Benchmark for Eu2O2S (P-3m1)

### Lattice constant c
| source | value | notes |
|---|---|---|
| DFT (PBEsol) | 6.638 Å | calculated |
| lab | 6.686 Å | La2O3 type |
| lab | 6.686 Å | powder XRD |
| lab | 6.646 Å | powder, XRD pattern fitting |

### Lattice constant a
| source | value | notes |
|---|---|---|
| DFT (PBEsol) | 3.84 Å | calculated |
| lab | 3.872 Å | powder XRD |

### Density
| source | value | notes |
|---|---|---|
| r2SCAN+rVV10 | 7.04 g/cm³ | calculated |
| DFT (r2SCAN) | 6.95 g/cm³ | calculated |
| DFT (PBEsol) | 7.21 g/cm³ | calculated |
| lab | 7.04 g/cm³ | hexagonal |